Q: What does LAK give for rhombohedral NaTaO₃ (space group R3c)?
A: The volume is 12.0 Å^3/atom.
As measured, NaTaO3 (Pnma) has a volume of 11.74 Å³/atom (diffraction).

Q: What does SevenNet-l3i5 (machine-learned potential) give for trigonal MnZnAsBr (space group P3m1) (at 4 GPa)?
A: The volume is 20.1 Å^3/atom.

Q: What does r2SCAN give for monoclinic TiSi₃O₈ (space group P2/m)?
A: The volume is 8.4 Å^3/atom.

Task: estimate the PBEsol result for orthorhombic AuCuHg₂Si₂ (space group F222) (at 5 GPa).
Answer: volume 16.9 Å^3/atom

Q: What does RPBE give for tetragonal Mo₂Al₂Cu (space group I4mm)?
A: The volume is 14.9 Å^3/atom.

Task: estimate the GFN1-xTB (tight binding) result for wurtzite GaP (space group P63mc).
Answer: volume 22.5 Å^3/atom
In experiments on GaP (F-43m), the volume is 20.24 Å³/atom (diffraction).

Q: What does PBE give for tetragonal ordered SrZr₀.₅Ti₀.₅O₃ (space group P4/mmm) (at 5 GPa)?
A: The volume is 13.0 Å^3/atom.

Q: What does revTPSS give for cubic ZrTe (space group Fm-3m)?
A: The volume is 24.7 Å^3/atom.
Experimentally, ZrTe (P-6m2) has a volume of 23.63 Å³/atom (diffraction).

Q: What does PBEsol give for hcp La (space group P63/mmc) (+0.8% biaxial strain in the (0001) plane)?
A: The volume is 34.9 Å^3/atom.
In the lab, unstrained La (Fm-3m) shows a volume of 37.13 Å³/atom (diffraction).

Q: What does r2SCAN give for orthorhombic Ca₃SiSe (space group Imma)?
A: The volume is 30.9 Å^3/atom.

Task: estimate the PBEsol result for MnTe (space group Cmcm) (remark: doubtful).
Answer: volume 21.3 Å^3/atom
As measured, MnTe (P63/mmc) has a volume of 25.20 Å³/atom (diffraction).

Q: What does PBE give for Sn2Ge2SeTe3 (space group Cm) (-1% uniaxial strain along [001])?
A: The volume is 29.4 Å^3/atom.

Q: What does PBEsol+D3(BJ) give for cubic ordered InSb₀.₂₅As₀.₇₅ (space group P-43m)?
A: The volume is 28.9 Å^3/atom.

Task: estimate the PBEsol+D3(BJ) result for orthorhombic ordered In₀.₅Al₀.₅P₀.₅Sb₀.₅ (space group Pmm2) (under uniaxial strain of -1.2% in the [001] direction).
Answer: volume 26.4 Å^3/atom

Q: What does PET-OMAD-S+D3(BJ) (machine-learned potential) give for tetragonal Rb₂NaBiCl₆ (space group P4/mmm)?
A: The volume is 30.8 Å^3/atom.

Task: estimate the PBEsol result for rhombohedral MoNbCN (space group R3m).
Answer: volume 10.5 Å^3/atom

Task: estimate the PBEsol result for trigonal ordered Hf₂Nb₀.₅Ta₂.₅Si₃ (space group P3).
Answer: volume 16.7 Å^3/atom

Task: estimate the PET-OMat-S (machine-learned potential) result for tetragonal Na₂NiCoAs₂ (space group P-4m2) (-2.25% equibiaxial strain in (110)).
Answer: volume 17.7 Å^3/atom

Q: What does PET-OMat-S (machine-learned potential) give for cubic NiPd (space group Pm-3m)?
A: The volume is 13.2 Å^3/atom.

Task: estimate the MACE-MPA-0+D3(BJ) (machine-learned potential) result for monoclinic ordered Hf₀.₅Zr₀.₅O₂ (space group C2/m).
Answer: volume 11.0 Å^3/atom

Q: What does r2SCAN give for orthorhombic PtSn₄ (space group Ccce)?
A: The volume is 23.9 Å^3/atom.
Measurements on it find a volume of 23.39 Å³/atom (diffraction).

Task: estimate the rigid-ion Morse (force field) result for tetragonal perovskite BaTiO₃ (under uniaxial strain of -0.5% in the [001] direction) (remark: doubtful).
Answer: volume 12.8 Å^3/atom
In experiments on unstrained BaTiO3 (P4mm), the volume is 12.85 Å³/atom (diffraction).

Task: estimate the PBE result for Ba4HfZrPb2O12 (space group P4/mmm).
Answer: volume 15.6 Å^3/atom

Task: estimate the PET-OMAD-S (machine-learned potential) result for hexagonal ordered Ta₀.₅Nb₀.₅C (space group P-6).
Answer: volume 12.0 Å^3/atom

Task: estimate the MACE-MPA-0 (machine-learned potential) result for hcp Mg.
Answer: volume 22.8 Å^3/atom
Measurements on it find a volume of 23.79 Å³/atom (diffraction).

Q: What does PBE+D3(BJ) give for hexagonal GaAs (space group P6₃/mmc)?
A: The volume is 19.0 Å^3/atom.
When GaAs (F-43m) is measured, the volume is 22.59 Å³/atom (diffraction).

Q: What does PBE give for Ti₅Al₂C₃ MAX phase (under uniaxial strain of +1% in the [0001] direction)?
A: The volume is 13.3 Å^3/atom.

Q: What does PBE give for hexagonal V₅CoAs₃ (space group P6₃/mcm)?
A: The volume is 13.4 Å^3/atom.

Q: What does PBE+U give for Cs4Rb2Mn2O7 (space group P21/c)?
A: The volume is 23.8 Å^3/atom.

Task: estimate the PBE result for rhombohedral ScGaZnO₄ (space group R3m) (under uniaxial strain of -3% in the [11-20] direction).
Answer: volume 11.6 Å^3/atom

Q: What does MACE-MPA-0 (machine-learned potential) give for orthorhombic TiNbO₄ (space group Cmmm)?
A: The volume is 11.5 Å^3/atom.

Task: estimate the r2SCAN result for tetragonal PbBiGaTe₄ (space group I-4m2).
Answer: volume 34.6 Å^3/atom